Computed values

According to r²SCAN, GaBr2I [P63/mmc] (-1.5% biaxial strain in the (11-20) plane) has a strain energy of 0.719 meV per atom and a mean biaxial stress (tension positive) of -0.177 GPa.
At the PET-MAD-S 1.6 (machine-learned potential) level, InAl<sub>5</sub>P<sub>4</sub>As<sub>2</sub> [P3m1] shows a Voigt–Reuss–Hill shear modulus of 40.82 GPa, a VRH-averaged elastic modulus E of 103.2 GPa, a second-order elastic constant C<sub>11</sub> of 133.3 GPa, a second-order elastic constant C<sub>12</sub> of 45.04 GPa, a second-order elastic constant C<sub>13</sub> of 36.69 GPa and a second-order elastic constant C<sub>33</sub> of 150.8 GPa.
At the HSE level, MgZnCdSSe2 [Cc] shows a mean interatomic distance between cadmium and its 4 nearest neighbouring atoms of 2.631 Å and a mean interatomic distance between zinc and its 4 nearest neighbouring atoms of 2.445 Å.
At the SevenNet-0 (machine-learned potential) level, CaCdH<sub>2</sub>O<sub>2</sub>F<sub>2</sub> [Pm] shows a formation energy of -2.11 eV/atom.
According to HSE, Ti<sub>2</sub>SiGe [Pmmm] has an atomic volume of 15.2 Å^3/atom.
At the r²SCAN level, SnGe [P-6m2] shows a density of states within about 0.2 eV of the Fermi energy of 0.025 states/eV per atom.
According to HSE, Cd<sub>5</sub>SeTe<sub>4</sub> [R3m] has a computed electronic band gap of 1.23 eV. Experiment gives Cd5SeTe4 (alloy, F-43m) a band gap of 1.43 eV (photoluminescence).
According to optB86b-vdW, TaMo<sub>3</sub>Se<sub>7</sub>Te [P3m1] (under 3 GPa) has a computed electronic band gap of 0.00 eV.
According to HSE, MgHgZnSe3 [P3m1] (-3% biaxial strain in the (11-20) plane) has a strain component in the direction normal to (11-20) of 2.885 %.
According to HSE, InP (indium phosphide) [P4<sub>2</sub>/mnm] has an atomic volume of 27.1 Å^3/atom. Measurements on InP (F-43m) find a volume of 25.27 Å³/atom (diffraction).
At the r²SCAN level, Sr<sub>2</sub>AlFeO<sub>6</sub> [Fm-3m] (remark: not the ground state) shows a highest Gamma-point phonon wavenumber of the calculated cell of 768.5 cm⁻¹, a max. atomic spin moment m<sub>s</sub> of 2.391 μB, a density of states within about 0.4 eV of the Fermi energy of 0.134 states/eV per atom and a spin polarisation of the electronic states near the Fermi level of -46.16 %.
According to r²SCAN, YAsO2F2 [P-4m2] has a hole eff. mass (directional harmonic avg.) of 1.065 m_0 and a 50th-percentile optical transition energy of 6.520 eV.